Task: estimate the DFT-r2SCAN result for YRuGa₃ [Pm3̄m].
Answer: hyperbolic window width ΔE 0.00 eV, CIELAB chroma 4, lightness in CIE L*a*b* colour space 78, CIELAB a* -2, b* value 3 and minimum ħω_p over polarizations 3.43 eV

Task: estimate the r2SCAN's bands fitted to HSE06's (with spin-orbit coupling) result for CaCd₂O₃ [Immm].
Answer: HSE06+SOC band gap of the bands used 2.10 eV

Task: estimate the derived from AMSET without the carriers' screening of phonons (r2SCAN's bands fitted to HSE06's, with spin-orbit coupling), and from the phonons' Boltzmann equation (r2SCAN) result for MgCdSe₂ [P4̄m2].
Answer: ZT_max (n-type, T = 600 K, κ_ph scaled from 300 K) 0.058

Task: estimate the DD-r2SCANH with spin-orbit coupling result for beta-cadmium dihydroxide.
Answer: E_g^dir − E_g (DD-r2SCANH) 0.40 eV

Task: estimate the Meep, on r2SCAN result for CuAu₆Zn₂ [P4₂/mnm].
Answer: extinction ratio of the wire-grid polariser at a wavelength of 365 nm 19.4 dB and transmittance of the wire-grid polariser at a wavelength of 365 nm 63 %

Task: estimate the DFT-r2SCAN result for the (11-22) surface of SrNi2F6 [P-31m].
Answer: surface energy σ 0.67 J/m^2

Task: estimate the DFT-r2SCAN result for Ba₃ZrF₁₀ [Cmcm].
Answer: net spin moment 0.00 μB/atom

Task: estimate the AMSET without the carriers' screening of phonons (r2SCAN's bands fitted to HSE06's, with spin-orbit coupling) result for HgIn₄P₄S [R3m].
Answer: μ_p at 900 K from AMSET 10 cm² V⁻¹ s⁻¹, AMSET power factor S²σ at optimal hole doping at 900 K 19.6 μW/(cm K²), S (AMSET, p = 10¹⁹ cm⁻³, T = 900 K) 474 μV/K, figure of merit zT at 900 K and optimal hole doping, using an assumed value of κ_l 0.85, second-best-axis μ_p at 900 K computed with AMSET 12 cm² V⁻¹ s⁻¹ and 1/τ_POP (holes, pure crystal, 900 K) 202.9 per ps

Q: What does r2SCAN, with independent particles give for Pd5AuSn3 [P63/mcm]?
A: The k (film, λ = 365 nm) is 1.94 and the film refractive index at 365 nm is 2.16.

Q: What does Boltzmann equation in r2SCAN+rVV10 give for In2GeTe [I-42d]?
A: The coherence fraction κ_C/(κ_P + κ_C) at room temperature from r2SCAN BTE calculations is 1.84 %, the κ_L,max/κ_L,min at room temperature (r2SCAN, BTE) is 1.15, the lattice thermal conductivity along the least conductive direction at room temperature (BTE, r2SCAN) is 4.90 W/(m·K), the mean ratio of phonon line width to phonon frequency at room temperature (DFT-BTE, r2SCAN) is 1.04 % and the average lattice thermal conductivity at room temperature (r2SCAN+rVV10) is 5.4 W/(m·K).

Task: estimate the r2SCAN+rVV10 result for alpha-titanium aluminium carbide 312.
Answer: average volume per atom 12.6 Å^3/atom

Task: estimate the DFT-r2SCAN result for Ti2MoPd [P4/mmm].
Answer: ΔH_f -0.43 eV atom⁻¹

Q: What does r2SCAN+D4 give for LiTaO2 [P63/mmc]?
A: The ΔH_f is -2.63 eV atom⁻¹.

Q: What does DFT-r2SCAN give for Sr2PtZn3 [Fmmm]?
A: The bulk modulus B is 48 GPa.

Q: What does isotropic Eliashberg theory in r2SCAN give for Sr₃Ga₃Al [Imm2] (spin-orbit: if heavy)?
A: The T_c (isotropic Migdal–Eliashberg) is 1.0 K.

Q: What does r2SCAN+rVV10 give for Cs2NaBiBr6 [Fm-3m]?
A: The conduction-band density of states effective mass is 1.22 mₑ, the hole DOS mass is 7.50 mₑ, the minimum energy separation to the next conduction band for states near the CBM is 0.91 eV, the lightest principal electron mass is 0.47 mₑ, the electron effective mass in the heaviest direction is 0.47 mₑ and the magnitude of the exchange splitting of the conduction band edge is 0.00 eV.

Experimentally, AgTe (Pnma) has a volume of 25.74 Å³/atom (diffraction).
Task: estimate the optB86b-vdW result for AgTe [C2/m].
Answer: average volume per atom 28.4 Å^3/atom

Q: What does DFT-HSE06 give for Cd2Ge2AsP3 [C2]?
A: The computed minimum direct band gap is 1.43 eV.

Task: estimate the strained cells' levels (r2SCAN, without spin-orbit coupling) result for K₄U₅O₁₅(TeO₃)₂ [P1̄].
Answer: electron deformation potential 0.5 eV

Q: What does DFT-r2SCAN give for Bi₃ScO₆ [R3̄]?
A: The shear modulus of elasticity is 36 GPa and the Young's modulus is 92 GPa.

Task: estimate the DFT-HSE06 result for Ga2GeSe [I-42d].
Answer: ΔH_f -0.35 eV atom⁻¹

Task: estimate the DFT-HSE06 result for Sc₃AlO₆ [Cmc2₁].
Answer: ΔH_f -3.51 eV atom⁻¹

Task: estimate the the Boltzmann equation for a metal (r2SCAN, scaled by Ziman's formula, with PBEsol's spin-orbit correction) result for BaPd₃Sb [Imma].
Answer: r2SCAN Ziman electron-phonon resistivity at 77 K, SOC-corrected where applicable 7.86 uOhm cm

Task: estimate the DFT-HSE06 result for Mg₄ZnSe₅ [R3m].
Answer: computed energy gap 2.97 eV